formula; symmetry; system; experimental value; theory; remark; result
Ga2AlAs3; Imm2; +1.6% uniaxial strain along [010]; -; LDA (VWN); -; me* 0.03 m_0
wurtzite ZnS; P63mc; -; band gap = 3.91 eV (2H, 2 K, gap at Gamma); PBE+D3(BJ); -; calculated direct gap Eg,dir 2.070 eV
Co2NiGaN; P4/mmm; -; -; BLYP; -; heat of formation -0.09 eV/atom
ordered In0.5Sc0.5N; P-4m2; -; -; SevenNet-l3i5+D3(BJ) (machine-learned potential); -; atomic volume 14.9 Å3/atom
ordered Cd0.2Zn0.8S; I-4m2; -; -; GGA-PBE; -; "density ρ 4.171 g/cm^3; average nearest-neighbor distance 2.383 Å; lattice constant a 3.906 Å; unit-cell edge length c 27.89 Å; average distance from the S site to its 4 nearest neighbors 2.401 Å"
InGe2SbS5; -; freestanding sheet; -; r²SCAN; -; me* 0.29 m_0
lutetium monosulfide; P63mc; -; LuS (Fm-3m): formation enthalpy = -416.6 kJ/mol (powder, 298 K, Knudsen effusion mass spectrometry with Gibbs-Duhem integration); PBE+D3; -; heat of formation -1.49 eV/atom
SrMn2As2; P-3m1; -0.8% equibiaxial strain in (0001); unstrained SrMn2As2 (P-3m1): a = 4.306, c = 7.315 Å (X-ray diffraction); GGA-PBE; -; "lattice constant a 4.187 Å; unit-cell edge length c 7.315 Å; density ρ 5.193 g/cm^3; average nearest-neighbor distance 2.579 Å; minimum first-shell coordination distance d_min of Sr 3.151 Å; maximum first-shell Sr–neighbour separation r_max 3.151 Å"
strontium tin oxide; Pm-3m; fixed SrTiO3 cell; -; GGA-PBEsol; without LO-TO splitting; highest Γ-point phonon frequency 886 cm-1
Ruddlesden–Popper SRO327; I4/mmm; -; -; SevenNet-0 (machine-learned potential); -; heat of formation -1.97 eV/atom
Pb2SnS3; P-3m1; -; -; HSE; -; calculated band-gap energy 0.32 eV
alpha-trisilicon tetranitride; P31c; -; optical gap = 5.6 eV (powder, diffuse reflectance edge); GLLB-SC; -; calculated direct gap Eg,dir 7.226 eV
layered perovskite Li2La2Ti3O10; -; -2% equibiaxial strain in (110); unstrained Li2La2Ti3O10 (I4/mmm): a = 3.83, c = 26.56 Å (powder X-ray diffraction); GGA-PBEsol; -; "lattice constant a 3.824 Å; unit-cell edge length c 25.72 Å; density ρ 5.260 g/cm^3; average nearest-neighbor distance 1.964 Å; minimum first-shell coordination distance d_min of Ti 1.762 Å; maximum first-shell Ti–neighbour separation r_max 1.951 Å"
In2Ga3Al3N8; Pm; -3% biaxial strain in the (001) plane; -; PET-OMat-S (machine-learned potential); -; "strain energy 25.61 meV/atom; half-trace of the in-plane stress tensor (compression negative) -11.68 GPa"
Ti4Si3Ge; P2/m; -1.2% biaxial strain in the (001) plane; -; GGA-PBEsol; -; "lattice constant a 4.237 Å; b-axis lattice constant 3.574 Å; unit-cell edge length c 7.617 Å; density ρ 5.023 g/cm^3; average nearest-neighbor distance 2.600 Å; minimum first-shell coordination distance d_min of Ge 2.644 Å"
cubic molybdenum monocarbide; Fm-3m; -; -; r²SCAN; -; atomic volume 10.4 Å3/atom
FePtNi2; Pmmm; -; -; WC; -; net magnetic moment μ 1.07 Bohr magnetons per atom
ordered Sn0.2Si0.8C; P3m1; sheared by +2.25% between the [1-100] and [11-20] axes; -; GFN1-xTB (tight binding); -; "mh* (harmonic average over directions) 1.179 m_0; strain energy 2.531 meV/atom; stress in shear 3.092 GPa"
Fe2Pt3Ni3; C2/m; -; -; GGA-PBE; -; heat of formation -0.10 eV/atom
In3Te2S; I4/mmm; pressurized to 3 GPa; -; LDA; -; DOS within ~0.2 eV of EF 0.422 states/eV per atom
ilmenite-type ZnSnO3; R-3; +1% biaxial strain in the (10-10) plane, other dimensions held; -; GGA-PBEsol; -; "strain energy 2.128 meV/atom; half-trace of the in-plane stress tensor (compression negative) 3.349 GPa"
delta-MoN; P63mc; -2% biaxial strain in the (0001) plane; -; GGA-PBEsol; -; "DOS within ~0.4 eV of EF 0.420 states/eV per atom; half-trace of the in-plane stress tensor (compression negative) -14.20 GPa"
Y2GaIn2As; Amm2; pressurized to 1.5 GPa; -; CHGNet 0.3.0 (machine-learned potential); -; atomic volume 23.2 Å3/atom
HfGeSi2O8; C2/m; -; -; GGA-PBEsol; doubtful; average distance from the Hf site to its 6 nearest neighbors 2.035 Å
titanium disulphide; P-3m1; fixed TiSe2 cell; -; optB88-vdW; -; calculated direct gap Eg,dir 0.568 eV
ordered Ge0.5SiSn0.5C; Imm2; pressurized to 9 GPa; -; LAK; -; atomic volume 14.5 Å3/atom
ordered AlSb0.25P0.25As0.5; Pm; -; -; GFN1-xTB (tight binding); without LO-TO splitting; highest Γ-point phonon frequency 412 cm-1
Ta3Se5S; -; freestanding sheet; -; GGA-PBE; -; DOS within ~0.2 eV of EF 0.794 states/eV per atom
α-PbF2; Pnma; -; volume = 15.91 Å³/atom (diffraction); GGA-PBEsol; -; atomic volume 15.8 Å3/atom
HgInGaTe4; I-4; -; -; HSE06@PBE; -; calculated band-gap energy 1.18 eV
AlNbO4; P-4m2; at 10 GPa; -; vdW-DF; doubtful; me* 0.75 m_0
3C-metallic silver; -; -; C44 = 46 GPa (cubic, single crystal, 298 K); optB88-vdW; -; elastic stiffness c44 49.35 GPa